Computed values

niobium oxyphosphate [No. 85]
functional: r2SCAN meta-GGA
(∂Eg/∂T)_V at 300 K: -0.68 meV/K
constant-volume zero-point band-gap renormalisation: -662 meV
electron-phonon renormalization of the band gap at 300 K (fixed lattice): -773 meV

ordered Mg0.75Cd0.25Te [No. 215]
functional: r2SCAN meta-GGA
temperature coefficient of the band gap at 300 K: -0.65 meV/K
band gap ZPR: -98 meV
band-gap renormalisation ΔEg at T = 300 K: -244 meV
Eg(300 K) − Eg(0 K): -146 meV
mean optical dielectric constant: 5.50

indium sulfide [No. 9]
functional: r2SCAN meta-GGA
temperature coefficient of the band gap at 300 K: -0.83 meV/K
band gap ZPR: -136 meV
band-gap renormalisation ΔEg at T = 300 K: -315 meV
Eg(300 K) − Eg(0 K): -179 meV
mean optical dielectric constant: 5.60
measured: In2S3 (β, I41/amd): electronic permittivity 6.5 (300 K, n-type)

wurtzite-stannite Cu2MgSiS4
functional: r2SCAN meta-GGA
(∂Eg/∂T)_V at 300 K: -0.36 meV/K
constant-volume zero-point band-gap renormalisation: -115 meV
electron-phonon renormalization of the band gap at 300 K (fixed lattice): -177 meV

Sr6GaN5 [No. 193]
functional: r2SCAN meta-GGA
(∂Eg/∂T)_V at 300 K: -0.37 meV/K
constant-volume zero-point band-gap renormalisation: -185 meV
electron-phonon renormalization of the band gap at 300 K (fixed lattice): -248 meV

alpha-tellurium dioxide
functional: r2SCAN meta-GGA
temperature coefficient of the band gap at 300 K: -0.84 meV/K
band gap ZPR: -420 meV
band-gap renormalisation ΔEg at T = 300 K: -578 meV
Eg(300 K) − Eg(0 K): -158 meV
mean optical dielectric constant: 5.00
measured: electronic permittivity 5.38 (alpha, tetragonal paratellurite, single crystal, along c, 300 K, FT-IR reflectance)

Ag2HgGeTeS3 [No. 8]
functional: r2SCAN meta-GGA
(∂Eg/∂T)_V at 300 K: -0.07 meV/K
constant-volume zero-point band-gap renormalisation: -52 meV
electron-phonon renormalization of the band gap at 300 K (fixed lattice): -53 meV

CuGaTeSe [No. 9]
functional: r2SCAN meta-GGA
temperature coefficient of the band gap at 300 K: -0.26 meV/K
band gap ZPR: -43 meV
band-gap renormalisation ΔEg at T = 300 K: -96 meV
Eg(300 K) − Eg(0 K): -53 meV
mean optical dielectric constant: 10.60

hafnium oxide [No. 29]
functional: r2SCAN meta-GGA
(∂Eg/∂T)_V at 300 K: -0.71 meV/K
constant-volume zero-point band-gap renormalisation: -511 meV
electron-phonon renormalization of the band gap at 300 K (fixed lattice): -624 meV

cubic spinel zinc indium sulfide
functional: r2SCAN meta-GGA
implicit (volume expansion) part of the temperature derivative of the energy gap at 300 K: -0.19 meV/K
thermal-expansion term of the zero-point band-gap renormalisation: -35 meV
thermal expansion contribution to the band gap renormalization at 300 K (including zero-point expansion): -72 meV

InGa3N4 [Cm]
functional: r2SCAN meta-GGA
(∂Eg/∂T)_V at 300 K: -0.26 meV/K
constant-volume zero-point band-gap renormalisation: -155 meV
electron-phonon renormalization of the band gap at 300 K (fixed lattice): -201 meV

aluminum tetraoxycarbide [No. 36]
functional: r2SCAN meta-GGA
temperature coefficient of the band gap at 300 K: -0.70 meV/K
band gap ZPR: -708 meV
band-gap renormalisation ΔEg at T = 300 K: -817 meV
Eg(300 K) − Eg(0 K): -109 meV
mean optical dielectric constant: 3.10

Ag2MgSnS4 [No. 82]
functional: r2SCAN meta-GGA
implicit (volume expansion) part of the temperature derivative of the energy gap at 300 K: -0.04 meV/K
thermal-expansion term of the zero-point band-gap renormalisation: -11 meV
thermal expansion contribution to the band gap renormalization at 300 K (including zero-point expansion): -16 meV

NaYP2S6 [No. 2]
functional: r2SCAN meta-GGA
implicit (volume expansion) part of the temperature derivative of the energy gap at 300 K: -0.05 meV/K
thermal-expansion term of the zero-point band-gap renormalisation: -5 meV
thermal expansion contribution to the band gap renormalization at 300 K (including zero-point expansion): -12 meV

ordered Ga0.2Al0.8P [No. 44]
functional: r2SCAN meta-GGA
implicit (volume expansion) part of the temperature derivative of the energy gap at 300 K: 0.01 meV/K
thermal-expansion term of the zero-point band-gap renormalisation: 9 meV
thermal expansion contribution to the band gap renormalization at 300 K (including zero-point expansion): 9 meV

IrSb3 [Im-3]
functional: r2SCAN meta-GGA
implicit (volume expansion) part of the temperature derivative of the energy gap at 300 K: -0.09 meV/K
thermal-expansion term of the zero-point band-gap renormalisation: -11 meV
thermal expansion contribution to the band gap renormalization at 300 K (including zero-point expansion): -29 meV

Mg3Nb6O11 [No. 164]
functional: r2SCAN meta-GGA
remark: By 300 K the gap moves by over half of itself, which is too much for a theory of second order
implicit (volume expansion) part of the temperature derivative of the energy gap at 300 K: 0.02 meV/K
thermal-expansion term of the zero-point band-gap renormalisation: 10 meV
thermal expansion contribution to the band gap renormalization at 300 K (including zero-point expansion): 13 meV

Lu4Hf3O12 [No. 2]
functional: r2SCAN meta-GGA
implicit (volume expansion) part of the temperature derivative of the energy gap at 300 K: -0.05 meV/K
thermal-expansion term of the zero-point band-gap renormalisation: -15 meV
thermal expansion contribution to the band gap renormalization at 300 K (including zero-point expansion): -22 meV

half-Heusler titanium cobalt antimonide [No. 216]
functional: r2SCAN meta-GGA
temperature coefficient of the band gap at 300 K: -0.35 meV/K
band gap ZPR: -78 meV
band-gap renormalisation ΔEg at T = 300 K: -143 meV
Eg(300 K) − Eg(0 K): -65 meV
mean optical dielectric constant: 18.40

silver aluminum telluride [No. 122]
functional: r2SCAN meta-GGA
temperature coefficient of the band gap at 300 K: -0.32 meV/K
band gap ZPR: -59 meV
band-gap renormalisation ΔEg at T = 300 K: -123 meV
Eg(300 K) − Eg(0 K): -64 meV
mean optical dielectric constant: 7.60

ordered Ga0.5Al0.5P [No. 160]
functional: r2SCAN meta-GGA
temperature coefficient of the band gap at 300 K: -0.33 meV/K
band gap ZPR: -76 meV
band-gap renormalisation ΔEg at T = 300 K: -142 meV
Eg(300 K) − Eg(0 K): -66 meV
mean optical dielectric constant: 8.30

K2NiF4-type Ba2ZrO4
functional: r2SCAN meta-GGA
temperature coefficient of the band gap at 300 K: -0.39 meV/K
band gap ZPR: -431 meV
band-gap renormalisation ΔEg at T = 300 K: -483 meV
Eg(300 K) − Eg(0 K): -52 meV
mean optical dielectric constant: 4.20

Sr3YIrO6 [No. 167]
functional: r2SCAN meta-GGA
implicit (volume expansion) part of the temperature derivative of the energy gap at 300 K: -0.06 meV/K
thermal-expansion term of the zero-point band-gap renormalisation: -12 meV
thermal expansion contribution to the band gap renormalization at 300 K (including zero-point expansion): -24 meV

Cu3PS4 [Pmn21]
functional: r2SCAN meta-GGA
implicit (volume expansion) part of the temperature derivative of the energy gap at 300 K: -0.06 meV/K
thermal-expansion term of the zero-point band-gap renormalisation: -15 meV
thermal expansion contribution to the band gap renormalization at 300 K (including zero-point expansion): -26 meV